DFT results

ordered Ga0.75Al0.25As in Pc, #7; GFN1-xTB (tight binding); energy per atom referenced to the Pmm2 atomic arrangement -0.164 meV per atom
Mg2SiGeO6 in R3, #146; DFT (LDA); calculated band gap Eg 4.94 eV
Ru2Ir5Co5 in P3m1, #156, +1% biaxial strain in the (10-10) plane; PET-OMat-S (machine-learned potential); ΔE vs. the undeformed cell 3.797 meV per atom; average in-plane normal stress (+ tensile, − compressive) 4.555 GPa
zinc-blende aluminum arsenide in F-43m, #216; PET-OMat-S (machine-learned potential); average volume per atom 23.6 Å³ per atom [experimental value: volume = 22.67 Å³/atom (diffraction)]
ScAl3O6 in R3, +3.6% uniaxial strain along [0001]; rigid-ion Morse (force field); min. optical phonon freq. at Γ (imag. as negative) 210.6 cm^-1
niobium(V) oxide in I4/mmm, #139; SevenNet-l3i5 (machine-learned potential); average volume per atom 19.7 Å³ per atom [experimental value: Nb2O5 (C2/c): volume = 11.91 Å³/atom (diffraction)]
CoNiCu in Imm2, #44; DFT-PBEsol; electronic density of states near the Fermi level (within about 0.2 eV) 1.186 states/eV per atom; Fermi velocity averaged over the Fermi surface 2.307 10⁵ m/s; spin polarization near the Fermi level -74.02 %; largest single-site spin moment (m_max) 1.645 Bohr magnetons
InSbSeTe2, sheet, +6% biaxial strain in its plane; DFT-PBE; min. optical phonon freq. at Γ (imag. as negative) -36.21 cm^-1
Nb2Zr2N3 in I4/mmm, #139; DFT-r2SCAN; electronic density of states near the Fermi level (within about 0.2 eV) 0.451 states/eV per atom
In6P3As2Sb in P3m1, -0.5% biaxial strain in the (0001) plane; PBE0; calculated Eg (direct) 0.416 eV
Mn2NAs in P-6m2; SevenNet-l3i5 (machine-learned potential); Voigt–Reuss–Hill shear modulus 31.32 GPa; Young's modulus (Voigt–Reuss–Hill average) 90.56 GPa; elastic tensor component C11 301.3 GPa; elastic tensor component C12 273.7 GPa; elastic tensor component C13 227.2 GPa; elastic tensor component C33 456.8 GPa
VSnHfSe6 in P3m1, #156; rev-vdW-DF2; crystallographic density Dx 6.394 g cm⁻³; average nearest-neighbour interatomic distance 2.642 Å; a 3.695 Å; c-axis lattice parameter 18.06 Å; mean bond length between the Hf site and its 6 nearest neighbours 2.666 Å